Calculated properties

Cs3Sb2Br9 in P-3m1, on the r2SCAN+rVV10 structure | G0W0 from r2SCAN, plus r2SCAN's shift by spin-orbit coupling | theoretical direct band gap 3.08 eV [experiment: optical gap 2.3 eV (trigonal)]
post-perovskite CaIrO₃ | SCAN | theoretical direct band gap 0.50 eV
CuAl₂O₄ in Fd3̄m, No. 227 | r2SCAN+U | theoretical direct band gap 1.67 eV
cotunnite-type SnCl₂, cell and ions relaxed in r2SCAN+rVV10 | LC-ωPBE | theoretical direct band gap 8.93 eV [experiment: band gap 3.9 eV (300 K, diffuse reflectance)]